| crystal | space group | case | theory | remark | result | observed |
|---|---|---|---|---|---|---|
| CoMgO2 | Cm | - | HSE06 | not the ground state | net moment 0.75 μB/atom | - |
| Ag2Co2MnMg | P21/m | uniaxial strain ε = -0.75% along [001] | PBEsol | - | volume 13.8 Å³/atom | - |
| NaO (disodium peroxide) | P-62m | -2.4% isotropic strain within the (11-20) plane | GW (G₀W₀@PBEsol) | - | calculated band gap 5.11 eV | - |
| NbWGe2Si2 | Cm | -2% biaxial strain in the (001) plane | SevenNet-l3i5 (machine-learned potential) | - | volume 14.6 Å³/atom | - |
| AlCu | Pmmn | +3.6% biaxial strain in the (010) plane, other dimensions held | PET-MAD-S 1.6 (machine-learned potential) | without LO-TO splitting | top optical phonon 298 cm-1 | - |
| Ni3Sb | P63/mmc | +0.5% isotropic strain within the (0001) plane | PBEsol | - | lowest optical phonon at the zone centre (negative if imaginary) 101.5 cm⁻¹ | - |
| alpha-trisilicon tetranitride | - | - | PBEsol | - | bulk modulus 227 GPa | bulk modulus 228.5 GPa (α) |
| Ga4TeSeS2 | P3m1 | - | PBE+D3(BJ) | without LO-TO splitting | top optical phonon 334 cm-1 | - |
| Cr2Fe2C | P4/mmm | +2% uniaxial strain along [001], other dimensions held | MACE-MPA-0 (machine-learned potential) | - | energy relative to the unstrained cell 4.988 meV/atom; uniaxial stress, positive in tension 7.279 GPa | - |
| Mg3Sb2P4 | P-43m | +1.2% biaxial strain in the (001) plane | r²SCAN | - | volume 25.8 Å³/atom | - |
| Si2GeSn | P-4m2 | +1.2% isotropic strain within the (001) plane | PBE | without LO-TO splitting | top optical phonon 360 cm-1 | - |
| CuK2As | Cmcm | -2.25% isotropic strain within the (001) plane | PBE | doubtful | mean electron mass 0.28 m_e | - |
| Mg2Cu3Au | R-3m | - | r2SCAN+D4 | - | density of states within about 0.2 eV of the Fermi level 0.405 states/eV per atom | - |
| BaSiN2 | Cmce | +2% uniaxial strain along [010] | PET-OMAD-S (machine-learned potential) | - | volume 15.2 Å³/atom | unstrained BaSiN2 (Cmce): volume 15.09 Å³/atom (150 K, diffraction) |
| AuHf2 | I4/mmm | +1.5% isotropic strain within the (001) plane | PBEsol | - | strain normal to the (001) plane -1.986 % | - |
| Al3InN4 | Pm-3m | at 6 GPa | r²SCAN | - | mean electron mass 0.37 m_e | - |
| fluorite-type SiO2 | Fm-3m | - | PW91 | doubtful: it includes the strain energy of another functional's geometry | energy of formation -1.51 eV/atom | SiO2 (α): formation enthalpy -910.7 kJ/mol, or -3.146 eV/atom (single crystal, 298.15 K, calorimetry) |
| Si2GeN4 | P21/m | - | GFN1-xTB (tight binding) | - | volume 11.8 Å³/atom | - |
| ZrSi3O8 | C2/m | - | HSE06@PBE | - | calculated band gap 5.12 eV | - |
| BiAlSb2Te6 | R3m | - | LDA | - | density of states within about 0.2 eV of the Fermi level 0.065 states/eV per atom | - |
| Gd3Si2S8Br | C2/c | - | PBE+U | - | net moment 1.50 μB/atom | - |
| Al2KRbF8 | Cmmm | - | r2SCAN+rVV10 | - | calculated smallest direct gap 8.274 eV | - |
| Sc2Ge2S5 | P-3m1 | - | LDA | - | mean electron mass 0.35 m_e | - |
| 2H-SiGe | - | uniaxial strain ε = -3% along [11-20] | Tersoff (force field) | - | lowest optical phonon at the zone centre (negative if imaginary) 126.5 cm⁻¹ | - |